First-principles data

* C2 Sb1 Si1 Ti4(11-20) slab [P-6m2, No. 187], film thickness 6.2 Å: r2SCAN meta-GGA E_vac − EF 3.5 eV
* Mn1 Ru1 V1 Zn1 [F-43m, No. 216]: PBEsol+DMFT largest persistent d-electron local moment in the paramagnet 2.123 Bohr magnetons, maximum equal-time d-shell moment 2.759 Bohr magnetons
* Mo8P5 [Pm], Sb substituting for P (site 3 of 5), 1 in 10: HISS density of electronic states g(E) within roughly 0.4 eV on either side of the Fermi level 0.419 states/eV per atom
* Fe1 Ir3 Zn2(010) slab [Cmmm, No. 65], film thickness 12.7 Å: r2SCAN meta-GGA E_vac − EF 5.1 eV
* Ba3 Ca1 F8 O6 W2 [P1, No. 1]: HSE06 hybrid DFT calculated VBM–CBM gap 5.3 eV
* Ta7Mo [Pmmm], V substituting for Ta (site 4 of 5), 1 in 28: r2SCAN meta-GGA substitution energy E_sub 0.3 eV
* Bi2 Cs1 Mg4 Sb1 [P4/mmm, No. 123], neutral bismuth self-interstitial (Bi_i), cell size N_atoms = 32: B3LYP net spin magnetization integrated over the cell 1 Bohr magnetons, largest atomic spin magnetic moment 0.145 Bohr magnetons
* Mo1 Si1 Ti1 [Pnma, No. 62], neutral molybdenum-on-silicon antisite defect (MoSi), vs. pure elements, 24 atoms/cell: vdW-DF-C09 (remark: doubtful: it includes the strain energy of another functional's geometry) formation energy E_f 3.9 eV
* In2 Li2 S1 Te3 [C2, No. 5], bismuth dopant on a tellurium site (BiTe) (site 1 of 2), 1 out of 12: r2SCAN meta-GGA cell length a 13.50 Å, b-axis lattice constant 6.406 Å, c-axis lattice parameter 6.266 Å, average nearest-neighbor distance at the 4-coordinate dopant site 2.946 Å, per-atom volume change ΔV/V0 0.578 %
* Pt1 Sc2 Sn1(010) slab [P21/m, No. 11], film thickness 4.4 Å: r2SCAN+SOC ionization potential 3.9 eV
* Br2 Cl4 Cs2 V1(101) slab [I4/mmm, No. 139], film thickness 11.9 Å: DFT-LDA net magnetic moment μ 0.1 μB per atom
* Co2 Cs4 F2 S1 Se3 [Cm, No. 8]: HSE06 hybrid DFT ΔHf -1.3 eV atom⁻¹
* MgSeO4 [I-4], (100) surface, 5.4 Å film: N12-SX ionization potential 9.6 eV
* hollandite-type manganese dioxide: HISS (remark: not the ground state) largest atomic spin magnetic moment 2.797 Bohr magnetons; vs measured: MnO2 (P42/mnm): ordered moment 2.34 μB (for Mn)
* As1 Cu1 In2 Se2(100) slab [I-4m2, No. 119], film thickness 8.4 Å: r2SCAN meta-GGA γ_surf 0.5 J m⁻²
* Hf3 Pd1 Ru2, (101)-oriented film, thickness ≈ 12 Å, indexed as {310} in the underlying cubic cell, Co substituted for the outermost Ru: GGA-PBEsol net magnetic moment μ 0.0 μB per atom
* Fe3 Pt2 Si2 [C2/m, No. 12]: HSE06 hybrid DFT (remark: doubtful: it relaxed to a cell whose proportions differ from the given one's by over 8%) density of electronic states g(E) within roughly 0.4 eV on either side of the Fermi level 0.259 states/eV per atom, spin polarization near the Fermi level -11.68 %, largest atomic spin magnetic moment 3.097 Bohr magnetons
* InGa2Al5N8 [P-4m2], neutral N vacancy (next to 2 Al, 1 Ga and 1 In), 32-atom cell: GGA-PBEsol net spin magnetization integrated over the cell 0.939 Bohr magnetons, largest atomic spin magnetic moment 0.051 Bohr magnetons
* Br4 Pb6 Se1 Te3 [P1, No. 1]: DFT-LDA (remark: doubtful: it includes the strain energy of another functional's geometry) ΔE_mix vs. C2/m Pb3Te2Br2 and C2/m Pb3Se2Br2 3.578 meV/atom
* CaPt7Sb2P2 [I4/mmm], Pb substituting for Sb, 1 in 4: r2SCAN meta-GGA cell length a 3.937 Å, c-axis lattice parameter 29.41 Å, average nearest-neighbor distance at the 5-coordinate dopant site 2.818 Å, per-atom volume change ΔV/V0 0.578 %
* Co5NiGa6, (010) film, about 12 Å thick ({110} on the underlying cubic axes): HSE06 hybrid DFT calculated VBM–CBM gap 0.0 eV
* Al1 Nb1 O8 Sc1 Ta1 [Cm, No. 8]: B3LYP calculated VBM–CBM gap 5.2 eV
* N1 Ti3 Zn3 [Fd-3m, No. 227]: AM05 density of electronic states g(E) within roughly 0.4 eV on either side of the Fermi level 0.730 states/eV per atom
* Mg2 Pd3 Sn2 [R3m, No. 160], lithium dopant on a palladium site (LiPd) (site 2 of 3), 1 out of 12: HSE12s density of electronic states g(E) within roughly 0.4 eV on either side of the Fermi level 0.324 states/eV per atom
* iron monoaluminide (FeAl) [Pm-3m, No. 221]: DFT-LDA density of electronic states g(E) within roughly 0.4 eV on either side of the Fermi level 1.218 states/eV per atom, spin polarization near the Fermi level -49.99 %, largest atomic spin magnetic moment 0.651 Bohr magnetons; vs measured: ordered moment 0 μB (for Fe)
* Ca3 O12 Ru2 Zn5 [R32, No. 155]: HSE06 hybrid DFT net magnetic moment μ 0.2 μB per atom
* Ag1 Al1(001) slab [Fd-3m, No. 227], film thickness 10.0 Å: DFT-LDA γ_surf 1.3 J m⁻²
* S2 Se1 Te1 Zn4 [I-4, No. 82]: r2SCAN-L directionally averaged hole effective mass (harmonic mean) 0.381 mₑ, ΔE_mix vs. I-42m Zn4Se3Te and I-42m Zn4S3Te -0.362 meV/atom
* Ag1 Ca5 Pd4(101) slab [P4/mmm, No. 123], film thickness 6.9 Å: r2SCAN+SOC (remark: doubtful: it includes the strain energy of another functional's geometry) γ_surf 1.1 J m⁻²
* SrPd4In6 [I-42m]: r2SCAN+D3(BJ)-ATM density of electronic states g(E) within roughly 0.4 eV on either side of the Fermi level 0.424 states/eV per atom
* Ti2Sn [Pnma], (001) surface, 4.3 Å film: r2SCAN meta-GGA γ_surf 1.7 J m⁻²
* NbS [P3m1], Na substituting for Nb, 1 in 18: PBEsol+DMFT largest persistent d-electron local moment in the paramagnet 0.113 Bohr magnetons, maximum equal-time d-shell moment 1.722 Bohr magnetons